First-principles data

[HSE06] indium orthovanadate (InVO4) (I41/amd, tetragonal): V/N = 12.2 Å³ per atom; vs experiment: InVO4 (Cmcm): volume 13.53 Å³/atom (diffraction)
[HSE06] rock-salt InN (Fm-3m), -0.5% uniaxial strain along [111]: V/N = 12.4 Å³ per atom; vs experiment: unstrained InN (P63mc): volume 15.39 Å³/atom (diffraction)
[LDA] Al4Ge2Sc3 (P-62m, hexagonal): V/N = 17.0 Å³ per atom
[optB88-vdW] SnTe2 (Pnnm): V/N = 37.2 Å³ per atom
[HSE06] HgS3Zn2 (Cm, monoclinic): V/N = 21.9 Å³ per atom
[LDA] CuNi7 (Fm-3m, cubic): V/N = 10.1 Å³ per atom
[rev-vdW-DF2] 3R-tungsten(IV) sulfide: V/N = 18.0 Å³ per atom; vs experiment: volume 17.74 Å³/atom (diffraction)
[PBE0] AgCl3Na2 (Immm, orthorhombic), (001) biaxial strain, ε = +2%: V/N = 22.8 Å³ per atom
[r2SCAN] barium silicide (BaSi2) (P6/mmm, hexagonal), ε_[11-20] = -0.5%, uniaxial: V/N = 25.0 Å³ per atom; vs experiment: unstrained BaSi2 (P6/mmm): volume 26.87 Å³/atom (diffraction)
[PBEsol] Cu2MgGeSe4 (I-42m): V/N = 22.3 Å³ per atom
[r2SCAN] CdMg3O4 (Pmmm, orthorhombic), ε_[100] = +1.5%, uniaxial: V/N = 10.5 Å³ per atom
[PBEsol] Hf3AgCu2 (P4/mmm): V/N = 17.2 Å³ per atom
[PBEsol] C6HfNb3Ta2 (P4mm, tetragonal): V/N = 11.2 Å³ per atom
[SG4] AlCo2NiPtSi (I212121, orthorhombic), (100) biaxial strain, ε = -1%: V/N = 13.1 Å³ per atom
[HISS] As2GaIn (P4/nmm, tetragonal): V/N = 22.0 Å³ per atom
[r2SCAN] CHfN3Nb3 (Pm-3m, cubic): V/N = 11.0 Å³ per atom